Within r²SCAN, ZrTaRu2 intermetallic (space group Fm-3m, cubic) (remark: the magnetic order is undecided) is found to have a largest atomic moment of 0.22 μB, a magnetisation of 0.06 T, a size of the spin polarisation at Fermi level of 46 % and a lead of parallel spins over the best other order of 1 meV per magnetic atom.
Within r²SCAN, Sr8LaMn intermetallic (space group P-3m1, trigonal) is found to have a formation energy of 0.0 eV per atom.
KAu3Cd2 (space group P6/mmm) was studied in r²SCAN, where its volume equals 23 Å³ per atom.
calcium manganese iodide (CaMnI4) (space group C2/m, monoclinic) was studied in r2SCAN+rVV10, where its largest atomic moment equals 4.58 μB, its magnetisation equals 0.00 T and its lead of parallel spins over the best other order equals -2 meV per magnetic atom.
Within r2SCAN+U, Mn2As2O7 (space group C2, monoclinic) is found to have a largest atomic moment of 4.25 μB, a magnetisation of 0.00 T and a lead of parallel spins over the best other order of -5 meV per magnetic atom.
niobium antimonide (NbSb) (space group P6_3/mmc, hexagonal) was studied in r²SCAN, where its density equals 8.42 g/cm³, its cohesive energy equals 4.69 eV/atom and its states at Fermi level equals 0.417 per eV per atom.
Within PBE, SmTl intermetallic (space group P4/mmm, tetragonal) is found to have a volume of 29 Å³ per atom. Experimentally, it has a volume of 27.63 Å³/atom (diffraction).
Within r²SCAN, K2ZnTe2 (space group I4/mmm) is found to have a formation energy of -0.9 eV per atom.